Calculated properties

* Sr8Ni11Rh (P-3m1): r2SCAN+rVV10 V/N 25 Å3/atom
* BeThN2 (Pnma): DFT-r2SCAN V/N 12 Å3/atom
* La₂AuAs₄ (Pm): DFT-r2SCAN V/N 25 Å3/atom
* Na₂Mo₃F₂₀ (P3̄): r2SCAN+U+rVV10 V/N 14 Å3/atom
* barium platinate (BaPtO₃) (P6₃/mmc): DFT-r2SCAN V/N 14 Å3/atom
* MgZnPN₃ (Cc): r2SCAN+rVV10 V/N 11 Å3/atom
* LiGe₂N₃ (Cmc2₁): DFT-r2SCAN V/N 11 Å3/atom
* Pb₃HfO₈ (P2): DFT-HSE06 V/N 13 Å3/atom
* Ba₃W₂O₉ (R3̄c): DFT-r2SCAN V/N 15 Å3/atom; vs experimental value: volume = 14.80 Å³/atom (diffraction)
* Li₂PbTeO₆ (Pnn2): r2SCAN+rVV10 V/N 11 Å3/atom
* Sr₉Bi₂Te₆ (P2₁/c): r2SCAN+rVV10 V/N 39 Å3/atom
* MgBe₃Te₄ (Pmn2₁): r2SCAN+rVV10 V/N 25 Å3/atom
* Gd₁₆Si₈O₃₇ (P1): DFT-r2SCAN V/N 14 Å3/atom
* titanium pyrophosphate (TiP₂O₇) (P6₃/m): DFT-r2SCAN V/N 14 Å3/atom
* Co₃BeSi₂ (P2₁2₁2₁): DFT-r2SCAN V/N 10 Å3/atom
* In3Si23 (Pm-3n): DFT-r2SCAN V/N 20 Å3/atom
* Lu₂ScAlO₆ (P2₁/c): DFT-HSE06 V/N 11 Å3/atom
* SrSn₂Bi (R3̄m): r2SCAN+rVV10 V/N 30 Å3/atom
* Sr₂SnO (Cmcm): HSEsol V/N 26 Å3/atom
* TaW₂Co₂NiB₃ (P2₁/c): DFT (LDA) V/N 10 Å3/atom
* NaBaO(OH) (P2₁): r2SCAN+rVV10 V/N 15 Å3/atom
* TaMo3C4 (P63/mmc): DFT-r2SCAN V/N 11 Å3/atom
* Mn5RhIr4Pd (P4/nmm): DFT-r2SCAN V/N 14 Å3/atom
* AlGe₂Se (P3̄m1): r2SCAN+rVV10 V/N 24 Å3/atom
* NaCdP (Pnma): DFT-r2SCAN V/N 21 Å3/atom
* Hf₃TaWSi₃N (P3̄1m): DFT-PBEsol V/N 15 Å3/atom
* Na₃Zn₄InF₁₂ (Pm): r2SCAN+rVV10 V/N 12 Å3/atom
* YCo3B2 (P6/mmm), no spin: DFT-r2SCAN V/N 11 Å3/atom; vs experimental value: YCo3B2 (P6/mmm): volume = 11.18 Å³/atom (diffraction)
* CsCuS (Cmcm): rev-vdW-DF2 V/N 31 Å3/atom
* InGa₃(BO₃)₄ (P2₁/c): r2SCAN+rVV10 V/N 9 Å3/atom
* Ag₃VS₄ (Pmn2₁): r2SCAN+rVV10 V/N 22 Å3/atom
* CsLiZn₁₂Al₂ (Cm): r2SCAN+rVV10 V/N 17 Å3/atom